{"compound": "TiO2", "space_group": "P3221", "method": "LDA+U", "calculated minimum direct band gap [eV]": 3.777, "experiment": "TiO2 (anatase, I41/amd): smallest direct gap = 3.5 eV"}
{"compound": "wurtzite ZnS", "system": "wurtzite input cell", "method": "SevenNet-l3i5+D3(BJ) (machine-learned potential)", "Hill-averaged shear modulus GH [GPa]": 28.80, "E_Hill [GPa]": 76.62, "single-crystal elastic constant C11 [GPa]": 115.5, "single-crystal elastic constant C12 [GPa]": 60.95, "single-crystal elastic constant C13 [GPa]": 47.08, "single-crystal elastic constant C33 [GPa]": 135.8, "experiment": "shear modulus = 33.3 GPa (single crystal), Young's modulus = 87.3 GPa (single crystal), C11 = 122 GPa (single crystal, ultrasonic), C12 = 59 GPa (single crystal, ultrasonic), C13 = 50.9 GPa, C33 = 140.8 GPa"}
{"compound": "Cd1 In4 Se8 Zn1", "space_group": "C2, no. 5", "method": "PET-OMat-S+D3(BJ) (machine-learned potential)", "formation energy [eV per atom]": -0.55}
{"compound": "Se3 W1", "space_group": "P4/ncc, no. 130", "system": "(001) biaxial strain, ε = -3%", "method": "PBE+D3(BJ)", "energy relative to the unstrained structure [meV atom⁻¹]": 22.00, "avg. in-plane stress (+ = tension) [GPa]": -4.224}
{"compound": "In2AlGaAs4", "space_group": "Pm", "system": "+0.75% biaxial strain in the (010) plane", "method": "PBE+rVV10L", "calculated Eg [eV]": 0.00}
{"compound": "Al2 Bi1 Lu1 O6", "space_group": "P4/mmm, no. 123", "system": "7.5 GPa", "method": "MACE-MPA-0+D3(BJ) (machine-learned potential)", "remark": "without LO-TO splitting", "highest optical phonon frequency at Γ [cm-1]": 836}
{"compound": "Mo2 Si6 W1", "space_group": "C222, no. 21", "system": "-4.5% strain along [010], no Poisson relaxation", "method": "PBEsol", "calculated Eg [eV]": 0.00}
{"compound": "Co1 F3 K1", "space_group": "P4/mmm, no. 123", "system": "uniaxially strained by -2% along [100]", "method": "AM05", "net magnetic moment μ [μB/atom]": 0.00}